First-principles data

## PtNi6Zn2 [C2/m], (100) surface, 11.3 Å film
vdW-DF results
total magnetic moment per atom: 0.27 μB/atom

## Zr5Te6 [P-3m1], I substituting for Te (site 1 of 3), 1 in 18
PET-MAD-S 1.6 (machine-learned potential) results
substitution energy: 0.57 eV

## CaPdCuGa [R3m], neutral Pd_{Ca} defect, supercell size: 32 atoms, reference: pure elements
r²SCAN results
ΔEf: 2.14 eV

## Ta2NbMo3 [P4/mmm], (110) surface, 9.0 Å film
HISS results
remark: doubtful: it includes the strain energy of another functional's geometry
E_surf: 3.06 J/m^2

## MnFe₂Co [Pmm2]
MEAM (force field) results
bulk elastic modulus: 181 GPa

## Al₃As₂Sb [Pm]
r²SCAN results
lattice parameter along the a axis: 7.162 angstrom
b: 4.134 angstrom
c-axis length: 10.11 angstrom

## SrRuGe3 [P63/mmc], (11-20) surface, 9.2 Å film
r²SCAN results
D(E) averaged from about 0.2 eV below to about 0.2 eV above EF: 0.499 states/eV per atom

## lacunar spinel V₄GeSe₈, (001) face, 15.1 Å thick film
BLYP results
total magnetic moment per atom: 0.33 μB/atom

## Ti₃Ni₂ [P4/mmm]
r2SCAN+rVV10 results
D(E) averaged from about 0.2 eV below to about 0.2 eV above EF: 1.138 states/eV per atom

## Y₄ScAs₅ [I4/m]
HSE results
remark: doubtful: it includes the strain energy of another functional's geometry
ΔEf: -1.77 eV per atom

## Ti₄Co₅Cu [P4/mmm], (110) face, 8.4 Å thick film
r2SCAN+rVV10 results
work function φ: 4.49 eV

## InSnSb [P3m1]
GGA-PBEsol results
bulk elastic modulus: 42 GPa

## alpha-GeSe [Pnma]
HSEsol results
theoretical widest gap in the density of states around EF: 1.353 eV
theoretical ε(lowest unoccupied) − ε(highest occupied): 1.353 eV
measured: band gap = 1.1 eV (orthorhombic, indirect)

## Co₂Ga₃ [P3̄m1]
HSE12s results
c33: 338.2 GPa
c44: 38.07 GPa
ν_VRH: 0.339

## IrCo₂Ni [P6̄m2], (112̄0) face, 6.5 Å thick film
LDA results
total magnetic moment per atom: 1.12 μB/atom

## Rb₂TcCl₂Br₄ [I4/mmm], (101) face, 17.5 Å thick film
r²SCAN results
theoretical band gap Eg: 0.00 eV

## Na₂HgF₄ [C2/m], (001) face, 10.2 Å thick film
GGA-PBEsol results
E_surf: 0.24 J/m^2

## CaYAl₂Si₂ [C2/m]
HSE results
cell volume per atom: 21.1 Å³ per atom

## Cs₃MnH₅ [I4/mcm]
HSE results
theoretical widest gap in the density of states around EF: 3.286 eV
theoretical ε(lowest unoccupied) − ε(highest occupied): 3.286 eV
max. atomic spin moment ms: 3.789 μB

## MgHf₄N₅ [I4/m], (001) face, 8.9 Å thick film
HSE results
remark: doubtful: it includes the strain energy of another functional's geometry
E_surf: 1.52 J/m^2

## HfZrNb2Si2 [I4mm], Ge substituting for Si (next to 4 Hf, 4 Nb and 1 Zr), 1 in 10
r²SCAN results
substitution energy: 0.12 eV

## Au [C2/m], (110) surface, 9.9 Å film
HISS+SOC results
work function φ: 5.38 eV
measured: Au (fcc, Fm-3m): work function = 5.37 eV ((110) face)

## CsAlSe₂ [Ama2], Pb_{Al} defect, 1/8 substitution
LDA results
total magnetic moment per cell: 1 μB
max. atomic spin moment ms: 0.316 μB

## MgLu₂Ge₂ [P4/mbm], (100) face, 10.6 Å thick film
GGA-PBEsol results
D(E) averaged from about 0.2 eV below to about 0.2 eV above EF: 0.434 states/eV per atom

## Na₂ZrF₆ [P3̄1m], neutral Zrᵢ defect, simulation box of 27 atoms
GAM results
theoretical widest gap in the density of states around EF: 4.737 eV
theoretical ε(lowest unoccupied) − ε(highest occupied): 0.327 eV

## Ti2FeRh5B2 [P4/mbm], neutral B vacancy, 40-atom cell
r²SCAN results
average nearest-neighbor outward relaxation at the defect site: 0.001 angstrom
greatest distance moved by any host atom: 0.088 angstrom

## Ta2MoS5Se [Cm]
r2SCAN+D3(BJ)-ATM results
cell volume per atom: 19.5 Å³ per atom

## Ti₂MnSe₄S₂ [C2/m]
r2SCAN+rVV10 results
average distance from Se to its 3 nearest neighbors: 2.533 angstrom
average distance from S to its 3 nearest neighbors: 2.385 angstrom

## ZrNb₃C₂N₂ [P4/mmm], (110) face, 11.1 Å thick film
SG4 results
remark: doubtful: it includes the strain energy of another functional's geometry
E_surf: 1.58 J/m^2

## MnPt₂Sn₄ [R3̄m], Au_{Pt} defect, 1/8 substitution
LDA results
D(E) averaged from about 0.4 eV below to about 0.4 eV above EF: 0.482 states/eV per atom
degree of spin polarisation around EF: -21.91 %
total magnetic moment per cell: 13.93 μB
max. atomic spin moment ms: 3.418 μB

## K₂ThAu₂Te₄ [C2/m], (100) face, 8.1 Å thick film
MS-B86bl results
EA: 3.54 eV

## Mn₅Al₈ [R3m], Co_{Al} defect (next to 8 Al and 4 Mn), 1/16 substitution
GGA-PBEsol results
remark: doubtful
lattice parameter along the a axis: 12.38 angstrom
c-axis length: 7.627 angstrom
mean dopant–neighbour distance over the 12 closest atoms: 2.563 angstrom
volumetric strain based on volume per atom: -1.307 %